Computed values

At the revM06 level, monoclinic Cd3Mg3TeS3Se2 [No. 8] shows a calculated band gap of 3.50 eV.

According to rev-vdW-DF2, trigonal SnPt2S4Se2 [No. 156] (+1.5% biaxial (0001) strain at constant perpendicular cell length) has an energy relative to the unstrained cell of 5.722 meV/atom and a mean in-plane stress, positive in tension of 2.969 GPa.

According to GGA-PBEsol, triclinic Zn2In2GaGe [No. 1] has a lowest optical phonon at the zone centre (negative if imaginary) of 53.40 cm⁻¹.

According to HSE, L12 Ni3Sn [No. 221] (+1% biaxial (001) strain at constant perpendicular cell length) has a calculated band gap of 0.00 eV. Experimentally, unstrained Ni3Sn (P63/mmc) has a band gap of 0 eV (metallic, no gap).

At the GGA-PBEsol level, trigonal ScNbN2 [No. 156] shows a calculated band gap of 0.00 eV.

At the GGA-PBEsol level, cubic MnRhCoSi [No. 216] (-1% equibiaxial strain in (001)) shows a density of 8.572 g/cm³, a mean distance to the nearest neighbour of 2.488 Å, a shortest distance from Si to its first shell of neighbours of 2.488 Å, a longest distance from Si to its first shell of neighbours of 2.488 Å and a strain normal to the (001) plane of 1.270 %.

According to MACE-MPA-0 (machine-learned potential), monoclinic Cu2CdGeSe2Te2 [No. 5] (-2.4% biaxial (010) strain at constant perpendicular cell length) has an energy relative to the unstrained cell of 9.937 meV/atom and a mean in-plane stress, positive in tension of -2.623 GPa.

According to rev-vdW-DF2, trigonal Mn2GeBr6 [No. 162] (ordered P-31m structure with 67% unlike-atom pairs) has a net moment of 1.11 μB/atom.

According to LDA (VWN), CsTmS2 [R-3m] (+1% biaxial strain in the (0001) plane) has a largest spin moment on one atom of 1.625 μB.

According to mBEEF, Ti2AsPSe8 [C2/m] has a calculated band gap of 0.00 eV.

According to HSE, trigonal Ta2CrGe3C6 [No. 156] has a density of states within about 0.4 eV of the Fermi level of 0.167 states/eV per atom, a spin polarisation near the Fermi level of 9.95 % and a largest spin moment on one atom of 2.431 μB.

According to DD-r2SCANH, trigonal NaCaLuF6 [No. 143] has a calculated smallest direct gap of 12.65 eV.

At the r²SCAN level, tetragonal Fe8Co [No. 139] shows a net moment of 2.54 μB/atom.

According to r2SCAN+rVV10, O'3-NaNiO2 (-0.75% equibiaxial strain in (001)) has a net moment of 0.25 μB/atom.

According to r²SCAN, Hf2NbGa [Cmcm] (on the lattice of Hf2NbAl) has a calculated band gap of 0.00 eV.

At the r2SCAN+D3(BJ) level, rhombohedral C3H12AlN [No. 160] (+3.6% equibiaxial strain in (11-20)) (remark: doubtful) shows a hole mass (harmonic mean over directions) of 3.335 m_e.